Within DFT-LDA, Nb₂CrMn₃Co₆ in C2/m is found to have a net spin moment of 1.49 μB per atom.
TiVCu in Cmmm was studied in GGA-PBEsol (remark: without LO-TO splitting), where its ω_max(Γ) equals 324 cm⁻¹.
Within MACE-MPA-0 (machine-learned potential), Sn₂ZnS₂Se in Cmc2₁ is found to have an average volume per atom of 29.2 Å³/atom.
In₃Al₄As₄Bi₃ in R3m was studied in SevenNet-0 (machine-learned potential) (remark: without LO-TO splitting), where its ω_max(Γ) equals 320 cm⁻¹.
C₁₆H₁₂N₂O₈PtS₄ in P-1 (under an applied pressure of 8 GPa) was studied in DFT-LDA, where its me* equals 0.98 m_0.
Within rigid-ion Morse (force field), magnesium titanium trioxide (MgTiO₃) in R-3 (62% unlike-species pairs, R-3 ordering) is found to have an average volume per atom of 10.7 Å³/atom.
Ta₆Zr₆PdPt₃ in R3 was studied in MACE-MPA-0 (machine-learned potential), where its compression modulus equals 175 GPa.
Al₂NAs in Pmma was studied in rev-vdW-DF2, where its average volume per atom equals 15.6 Å³/atom.
Within HSE, a nanosheet of vanadium oxymonochloride (VOCl) (biaxially strained in plane by +2.4%) (remark: doubtful: this k-mesh is coarse for a metal) is found to have an E_vac − E_VBM of 7.37 eV.
Within MACE-MPA-0 (machine-learned potential), Ta₂CrFeRu₂ in C2/m (+1.5% [100] uniaxial strain) is found to have an elastic strain energy of 2.118 meV per atom and a uniaxial stress σ (positive in tension) of 3.091 GPa.
Within HSE, W₄ReMo₃Sn₄ in Amm2 (+1.5% isotropic strain within the (100) plane) is found to have an average volume per atom of 18.7 Å³/atom.
Within HSE06+D3, C₂₆H₁₂F₂N₂O₄ in P2₁/c (under an applied pressure of 1 GPa) is found to have a computed bandgap of 2.39 eV.
LaAg₃O₄ in Pm-3n was studied in GGA-PBEsol, where its density of states within about 0.4 eV of the Fermi energy equals 0.334 states/eV per atom, its Hill-averaged shear modulus GH equals 27.38 GPa, its VRH Young's modulus equals 77.20 GPa, its elastic constant C11 equals 202.0 GPa, its elastic constant C12 equals 112.5 GPa and its elastic constant C44 equals 19.48 GPa.
C₈O₄Te₂ in Pca2₁ was studied in HSE06+D3(BJ), where its computed Eg (direct) equals 2.043 eV and its mh* (harmonic average over directions) equals 1.827 m_0.
TiPdCuIn in F-43m was studied in M06-SX, where its computed bandgap equals 0.00 eV.
C₂₄H₁₄N₂O₂Te₂ in P2₁/c was studied in HSE06+D3, where its computed Eg (direct) equals 1.614 eV.
TaVAl₆ in Amm2 was studied in PET-OMAD-S (machine-learned potential), where its Hill-averaged shear modulus GH equals 89.72 GPa, its VRH Young's modulus equals 217.7 GPa, its highest phonon frequency at q = 0 for the cell used in the calculation equals 403.6 cm⁻¹, its energy relative to the P4/mmm ordering equals -0.124 meV per atom, its ν (Hill average) equals 0.213 and its vL (polycrystal) equals 6.731 km s⁻¹.
Ta3Ru2 in R-3m was studied in GGA-PBEsol, where its ΔEf equals 0.19 eV atom⁻¹.
Ag₃Cu₄ in I4/mmm (-3% isotropic strain within the (001) plane) was studied in PET-OMat-S (machine-learned potential), where its average volume per atom equals 14.3 Å³/atom.
Within r²SCAN, HgCdSTe in R3m (-1% isotropic strain within the (0001) plane) is found to have a minimum optical phonon frequency ω_min at the Γ point (imaginary modes negative) of 20.98 cm⁻¹.
Within MACE-MPA-0 (machine-learned potential), In₂SnP in P6₃/mmc (remark: without LO-TO splitting) is found to have an ω_max(Γ) of 179 cm⁻¹.
Fe3Sn2 in R-3m was studied in TASK, where its density of states within about 0.2 eV of the Fermi energy equals 0.547 states/eV per atom, its spin polarization near the Fermi level equals -46.56 % and its largest atomic spin magnetic moment equals 2.638 μ_B. In the lab, it shows an ordered moment of 2.1 μB (single crystal, for Fe, 5 K, saturation magnetization per Fe).
Within r²SCAN, Li₄Nb₄SO₇ in Cm (+1.5% isotropic strain within the (001) plane) (remark: doubtful) is found to have a me* of 2.65 m_0.
Within r²SCAN, ZnSc₂HfO₆ in P-6m2 is found to have a density ρ of 5.851 g/cm3, a ⟨dNN⟩ of 2.020 Å, a unit-cell parameter a of 3.477 Å, a unit cell dimension c of 11.65 Å and an average Zn-site bond length (3 nearest neighbors) of 2.007 Å.
Within r²SCAN, Ba₂Ag₄InSn₃ in P-4m2 is found to have an elastic constant C33 of 80.75 GPa, an elastic constant C44 of 19.30 GPa, a ν (Hill average) of 0.329, a vL (polycrystal) of 3.329 km s⁻¹, a polycrystalline transverse sound velocity of 1.682 km s⁻¹ and a θD from elastic constants of 187.6 K.
TiNi₆Ga in P4/mmm (+5.4% shear, axes [100] and [001]) was studied in HSE, where its density of states within about 0.2 eV of the Fermi energy equals 0.479 states/eV per atom, its elastic strain energy equals 13.48 meV per atom and its tangential stress equals 7.136 GPa.
K₂CuAgHf₂O₆ in Amm2 was studied in r²SCAN, where its ΔEf equals -2.34 eV atom⁻¹.
BaZn2O3 in Immm was studied in GGA-PBEsol, where its average volume per atom equals 13.1 Å³/atom.
Within optB88-vdW, CdTeSe₂ in C2/m is found to have a compression modulus of 46 GPa.
Within SevenNet-l3i5 (machine-learned potential), K₂NaGeOF₅ in I4mm is found to have a Hill-averaged shear modulus GH of 21.90 GPa, a VRH Young's modulus of 54.91 GPa, an elastic constant C11 of 71.54 GPa, an elastic constant C12 of 29.00 GPa, an elastic constant C13 of 24.04 GPa and an elastic constant C33 of 46.66 GPa.
Fe₃Co₄ in I4/mmm was studied in MACE-MPA-0 (machine-learned potential), where its ΔEf equals -0.03 eV atom⁻¹.
C₂₆H₃₄N₄ in P-1 was studied in HSE06+D3 (remark: doubtful), where its me* equals 2.32 m_0.